DFT results

Calculations on W2PtPd3 (space group Pmm2, orthorhombic) with PBEsol yield a V/N of 14.7 Å³/atom.
Calculations on Rh5Ge3 (space group Pbam, orthorhombic) with r2SCAN yield a V/N of 14.2 Å³/atom.
With PET-OMat-S (machine-learned potential), we obtain for Co3Pt3Ni2 (space group Immm, orthorhombic) a V/N of 12.8 Å³/atom.
Calculations on Cr (space group Im-3m, cubic) with ADP (force field) yield a V/N of 11.9 Å³/atom. Experimentally, it has a volume of 11.99 Å³/atom (diffraction).
Calculations on V7WMo4Pd4 (space group I4mm, tetragonal) with PBEsol yield a V/N of 14.1 Å³/atom.
Calculations on GaInAs2 (space group Pmc21) with PBEsol yield a V/N of 25.5 Å³/atom.
Calculations on PdIn (space group Pm-3m) with optB88-vdW yield a V/N of 18.3 Å³/atom.
Calculations on MgZnSe2 (space group Pmn21, orthorhombic) with r2SCAN yield a V/N of 24.5 Å³/atom.
Calculations on Sr2IrRh3 (space group R-3m, rhombohedral) with r2SCAN yield a V/N of 19.0 Å³/atom.
With PBEsol, we obtain for Hf3RuCu2 (space group P4/mmm, tetragonal) a V/N of 16.4 Å³/atom.
With PBEsol, we obtain for In2Ga2Al2PN5 (space group C2, monoclinic) a V/N of 13.6 Å³/atom.
With PBEsol, we obtain for SrAu3 (space group R-3m, rhombohedral) a V/N of 23.4 Å³/atom.
With PET-OMat-S (machine-learned potential), we obtain for Sc2RuZn4 (space group P4/nmm, tetragonal) a V/N of 16.5 Å³/atom.
With r2SCAN, we obtain for In2AlGa3P4As2 (space group C2, monoclinic) a V/N of 22.8 Å³/atom.
Calculations on Zr2TaSe2S3Te (space group Cm, monoclinic) with rVV10 yield a V/N of 24.5 Å³/atom.
Calculations on NaHSe (space group Ama2, orthorhombic) with PET-OMAD-S (machine-learned potential) yield a V/N of 20.6 Å³/atom.